{"compound": "NiZr", "space_group": "P4/nmm", "system": "at p = 7.5 GPa", "method": "DFT-PBE", "calculated band gap [eV]": 0.0, "experiment": "NiZr (CrB type, Cmcm) at ambient pressure: band gap 0 eV (a metal, no gap)"}
{"compound": "zinc-blende AlP", "space_group": "F-43m", "method": "HSEsol", "calculated band gap [eV]": 2.2, "experiment": "band gap 2.52 eV"}
{"compound": "MnP-type NiSi", "system": "biaxially strained by +2.4% in the (001) plane, cell otherwise fixed", "method": "DFT-PBEsol", "calculated band gap [eV]": 0.0, "experiment": "unstrained NiSi (Pnma): band gap 0 eV (a metal, no gap)"}
{"compound": "Ni10Si3Zn3", "space_group": "Amm2", "system": "under biaxial strain of -0.75% in the (010) plane", "method": "DFT-PBEsol", "calculated band gap [eV]": 0.0}